| crystal | symmetry | case | theory | mean atomic volume [Å³ per atom] | lab value |
|---|---|---|---|---|---|
| Si2 Ta2 Ti1 Zr1 | Amm2 | at a pressure of 3 GPa | PET-MAD-S 1.6 (machine-learned potential) | 16.5 | - |
| Al2 Ba3 Si2 | Immm | under biaxial strain of -1.5% in the (100) plane | PBE | 30.9 | unstrained Al2 Ba3 Si2 (Immm): volume 29.86 Å³/atom (diffraction) |
| Co1 Li6 Pb2 | P-62m | - | PBEsol | 18.0 | - |
| TaTiC2 | P4/mmm | +1.6% uniaxial strain along [100] | PBEsol | 10.6 | - |
| Ru2MoSi6 | I4/mmm | - | MACE-MPA-0 (machine-learned potential) | 13.2 | - |
| Ta3 W1 | P4/mmm | - | LAK | 18.2 | - |
| Hf3 Si1 Ta2 | P63/mmc | - | PET-OMat-S (machine-learned potential) | 20.1 | - |
| cubic cesium lead trichloride | - | - | RPBE | 40.3 | volume 35.22 Å³/atom (diffraction) |
| Co3 Fe1 | Pmmm | under uniaxial strain of -2% in the [010] direction | EAM (force field) | 11.2 | - |
| S1 Se1 Zr1 | P3m1 | - | LDA | 22.5 | - |
| ordered Ga0.875Al0.125Sb | P-4m2 | - | PET-OMat-S (machine-learned potential) | 30.0 | - |
| Al10 Co1 Mo1 | R-3 | under uniaxial strain of -0.5% in the [1-100] direction | LDA | 14.5 | - |
| In1 Pt1 Sn1 | F-43m | - | RPBE | 23.3 | - |
| ordered Mg0.2Cd0.8Te | Imm2 | under biaxial strain of +3.6% in the (010) plane | PBE | 37.4 | - |
| CuInTe2 (copper indium ditelluride) | C2/m | - | PET-MAD-S 1.6 (machine-learned potential) | 24.8 | CuInTe2 (I-42d): volume 29.33 Å³/atom (diffraction) |
| CrN (chromium mononitride) | I4/mmm | at a pressure of 2.5 GPa | PBEsol | 8.4 | CrN (Fm-3m) at ambient pressure: volume 8.92 Å³/atom (diffraction) |